## Tl2GeO3 (Cmc21)
HSE06 results
theoretical band-gap energy: 3.33 eV

## Zr2Ge (P-62m)
HSE06 results
theoretical band-gap energy: 0.00 eV

## BiAl7C32N16H32Br24 (C2)
DD-r2SCANH with spin-orbit coupling results
theoretical band-gap energy: 4.16 eV

## ordered AlSb0.5P0.5 (I-42d)
HSE06 results
theoretical band-gap energy: 1.80 eV

## Mo2SeS3 (P3m1)
HSE06+D3 results
theoretical band-gap energy: 1.14 eV
observed: Mo2SeS3 (alloy, P63/mmc): optical gap 1.79 eV (1 layer, photoluminescence)

## Sc5Se6 (C2/m)
r2SCAN results
theoretical band-gap energy: 0.00 eV

## Ag2AlBS4 (I-4)
HSE06 results
theoretical band-gap energy: 3.24 eV

## δ-V2LiO5
HSE06 results
theoretical band-gap energy: 1.23 eV

## LaAg3Sn2 (C2/m)
r2SCAN+rVV10 results
theoretical band-gap energy: 0.00 eV

## VCrO4-III
r2SCAN+U+rVV10 results
theoretical band-gap energy: 2.41 eV
observed: band gap 2.62 eV (orthorhombic VCrO4-type (phase III), powder, 300 K, optical absorption)

## In5CsS8 (C2/m)
HSE06 results
theoretical band-gap energy: 2.36 eV

## double perovskite CaBa2TeO6
HSE06 results
theoretical band-gap energy: 5.22 eV